Computed values

crystal  symmetry  case  measured  theory  remark  result
Cd5HgS6(010) slab  Cm  film 6.3 angstroms in thickness  -  DFT-PBE  -  specific surface energy 0.37 J m-2
ordered In0.5Al0.5N(010) slab  Pmc2_1  film 5.8 angstroms in thickness  -  DFT-PBE  -  ionisation energy 5.23 eV
TiVO4  Cmmm  -  -  r2SCAN+D3(BJ)-ATM  -  magnetic moment per atom 0.17 Bohr magnetons per atom
Sr4SiIBr3  P-43m  neutral V_{Sr} defect, 36-atom cell, chemical potentials of the pure elements  -  revPBE  doubtful: it includes the strain energy of another functional's geometry  formation energy E_f 1.22 eV
SrRh2Ge2(101) slab  I4/mmm  film 11.8 angstroms in thickness  -  PET-OMat-S (machine-learned potential)  -  specific surface energy 1.12 J m-2
Cd3Se2Te  P3m1  neutral Te vacancy (site 2 of 2), 36-atom cell, from the pure elements  -  DFT-PBEsol  -  formation energy E_f 2.19 eV
Pb4SeS3  -  sheet  -  DFT (LDA)  doubtful  CBM depth below vacuum 4.48 eV
KCu3S2  C2/m  -  volume 18.23 Å³/atom (diffraction)  PET-MAD-S 1.6 (machine-learned potential)  -  volume per atom 17.8 Å^3/atom
CsRb  P4/mmm  neutral Rb vacancy, 32-atom cell  -  DFT (LDA)  -  electronic DOS in a window of about ±0.4 eV centered on the Fermi energy 0.956 states/eV per atom
Al2B3N5  Cm  Ge_{Al} defect (site 1 of 2), substitution level 1/6  -  SevenNet-l3i5+D3(BJ) (machine-learned potential)  -  substitutional energy 2.85 eV
In3Al3As5Sb  Cm  neutral As vacancy (next to 2 Al and 2 In), 36-atom cell, from the pure elements  -  MACE-MPA-0 (machine-learned potential)  -  formation energy E_f 2.35 eV
ordered Sn0.2Si0.8C  P3m1  neutral V_{Si} defect (site 4 of 4), 30-atom supercell  -  DFT-PBE  -  mean outward displacement of first-shell atoms from the defect site 0.263 angstrom; maximum host-atom displacement 0.293 angstrom
ordered InTe0.5Se0.5  Cm  sheet, 2-layer stack  -  r2SCAN+D3(BJ)  -  cleavage energy 0.25 J m-2
Ge2Si  Pm  B_{Si} defect (site 2 of 4), substitution level 1/8  -  PET-MAD-S 1.6 (machine-learned potential)  -  substitutional energy 0.53 eV
ordered In0.5Ga0.5S  R3m  -  -  PET-MAD-S 1.6+D3(BJ) (machine-learned potential)  -  formation energy from the elements -0.77 eV atom⁻¹
TiNb3Mo2C3  P3m1  -  -  MACE-MPA-0 (machine-learned potential)  -  B_0 235 GPa
La2ScAlO6  R-3  -  -  DFT-PBE  doubtful: it includes the strain energy of another functional's geometry  formation energy from the elements -3.40 eV atom⁻¹
YSc2InN4  I-4m2  neutral Y_{In} defect, 32-atom cell, chemical potentials of the pure elements  -  PET-OMat-S (machine-learned potential)  -  formation energy E_f -4.14 eV
MnRhP4(110) slab  P2/m  film 4.8 angstroms in thickness  -  DFT-PBE  doubtful  electronic DOS in a window of about ±0.2 eV centered on the Fermi energy 0.277 states/eV per atom
Ta5NbO15  P1  -  -  DFT-PBE  doubtful: it includes the strain energy of another functional's geometry  ΔE_mix vs. Cm Ta2O5 and Cm Nb2O5 2.075 meV per atom
ordered InP0.5As0.5  P1  Ge_{P} defect (site 3 of 3), substitution level 1/6  -  DFT-PBE  -  substitutional energy 1.22 eV
NiIr3  Pm-3m  -  -  SevenNet-l3i5 (machine-learned potential)  -  volume per atom 13.6 Å^3/atom
ZrSi2-type hafnium disilicide(001) slab  -  film 3.6 angstroms in thickness  -  MACE-MPA-0 (machine-learned potential)  -  specific surface energy 1.64 J m-2
Na2Cd3S4  P-43m  Sr_{Na} defect (site 2 of 2), substitution level 1/8  -  DFT-PBEsol  -  substitutional energy -1.03 eV
boron phosphide  I-4m2  Si_{B} defect, 1-in-16 doping, with +1.5% equibiaxial strain parallel to (001)  -  DFT-r2SCAN  -  substitutional energy 2.23 eV
MoRu3  P63/mmc  (0001) surface, 10.7 Å film  -  DFT-PBEsol  -  WF 4.80 eV
titanium monosilicide  Cmmm  -  -  DFT-PBE  -  electronic DOS in a window of about ±0.4 eV centered on the Fermi energy 0.627 states/eV per atom
ordered Al1.5Ga0.5O3  Cm  -  -  revPBE+D3  -  formation energy from the elements -2.68 eV atom⁻¹
rutile (titanium dioxide)  -  neutral H_{i} defect, 24-atom supercell  undoped TiO2 (rutile, P42/mnm): band gap 3.0 eV (bulk)  DFT-PBE  -  calculated largest energy gap near the Fermi level 2.314 eV; calculated gap between the highest occupied and lowest unoccupied levels 0.000 eV
WSSe  -  Cr_{W} defect in a sheet, Cr doping level: 14.3%  -  HSEsol  doubtful  CBM depth below vacuum 3.69 eV
Cd4Mg3ZnSe3Te5  Pm  -  -  DFT-PBEsol  -  formation energy from the elements -0.62 eV atom⁻¹
HfNi2Si2(100) slab  I4/mmm  film 5.6 angstroms in thickness  -  DFT-PBEsol  -  electronic DOS in a window of about ±0.2 eV centered on the Fermi energy 0.755 states/eV per atom